Calculations on CaZrO3 (R3c, no. 161) with HSE06 yield a total magnetic moment per atom of 0.00 μB per atom.
Calculations on RhPd3ZnIn3 (R-3m, no. 166) with r2SCAN yield a crystal density of 10.53 g/cm^3, an energy relative to the most stable decomposition products of 42 meV atom⁻¹, a cohesive energy E_c of 3.82 eV/atom and a D(E_F) of 0.42 per eV per atom.
With r2SCAN, we obtain for Sc3Nb2N4S2 (R-3m) a formation enthalpy of -1.79 eV/atom.
Experiment gives Ce3Co11B4 (P6/mmm) a volume of 12.15 Å³/atom (diffraction). Calculations on Ce3Co11B4 (P6/mmm, no. 191) with r2SCAN yield a mean atomic volume of 11.9 Å³ per atom.
With r2SCAN, we obtain for the (116) surface plane of NbGa2 (I41/amd, no. 141) (slab: large) an E_ads(H) from r2SCAN of -0.38 eV.
With r2SCAN+rVV10, we obtain for U4N7 (Fd-3m, no. 227) a formation enthalpy of -1.65 eV/atom.
Calculations on the (01-13) surface plane of Sc2Ta2W3Re2 (P-3m1, no. 164) with r2SCAN+rVV10 yield an E_surf of 3.19 J/m².
Calculations on BaTiO2(O2) (P4bm, no. 100) with r2SCAN yield a formation enthalpy of -2.65 eV/atom.
With r2SCAN+rVV10, we obtain for KCu2PSe4 (P213, no. 198) a total magnetic moment per atom of 0.00 μB per atom.
Calculations on CdBe3S4 (I-42m, no. 121) with r2SCAN+rVV10 yield a G of 46 GPa and an E-modulus of 118 GPa.
With r2SCAN, we obtain for Sr2Ca3SF8 (P-3m1, no. 164) a crystal density of 3.58 g/cm^3, an energy relative to the most stable decomposition products of 30 meV atom⁻¹ and a cohesive energy E_c of 5.36 eV/atom.
Calculations on Li2LaAlTe4 (I-42m, no. 121) with r2SCAN+rVV10 yield a formation enthalpy of -1.17 eV/atom.
Calculations on RuPdZnIn (F-43m, no. 216) with r2SCAN+rVV10 yield a total magnetic moment per atom of 0.00 μB per atom.
When Li3N (P6/mmm) is measured, the volume is 11.36 Å³/atom (diffraction). With r2SCAN, we obtain for α-Li3N a mean atomic volume of 10.9 Å³ per atom.
With r2SCAN+rVV10, we obtain for Ti4V2O13 (C2/m) a bulk modulus of 83 GPa.
With r2SCAN+rVV10, we obtain for (NH4)2Cd(NH3)2(C2O4)Cl2 (P-1, no. 2) a hole self-trapping energy of 1.37 eV and a hole polaron level above the VBM of 3.36 eV.
Calculations on Be11SnSe12 (P-31m, no. 162) with HSE06 yield a mean atomic volume of 16.1 Å³ per atom.
Calculations on LiIr (P63/mmc, no. 194) with r2SCAN+rVV10 yield a G of 68 GPa and an E-modulus of 178 GPa.
With DD-r2SCANH, we obtain for RaSmCdPSe2 (Pnma, no. 62) (remark: 4f levels left out) an energy by which the lowest direct gap exceeds the band gap with the DD-r2SCANH functional of 0.00 eV.
Calculations on the (112) surface plane of HfIr (Cmcm, no. 63) with r2SCAN (remark: perhaps lowered by a distortion) yield an E_surf of 2.15 J/m².
Calculations on YCo3Ni2 (P6/mmm, no. 191) with r2SCAN yield a crystal density of 7.78 g/cm^3, a cohesive energy E_c of 4.75 eV/atom and a D(E_F) of 0.905 per eV per atom.
Calculations on TaNb11Si11B (Amm2, no. 38) with r2SCAN yield a mean atomic volume of 15.0 Å³ per atom.
Calculations on Li2V4O11 (P-1, no. 2) with r2SCAN+U+rVV10 yield a G of 12 GPa and an E-modulus of 31 GPa.
With r2SCAN, we obtain for LaPd3Au2 (P6/mmm, no. 191) a total magnetic moment per atom of 0.00 μB per atom.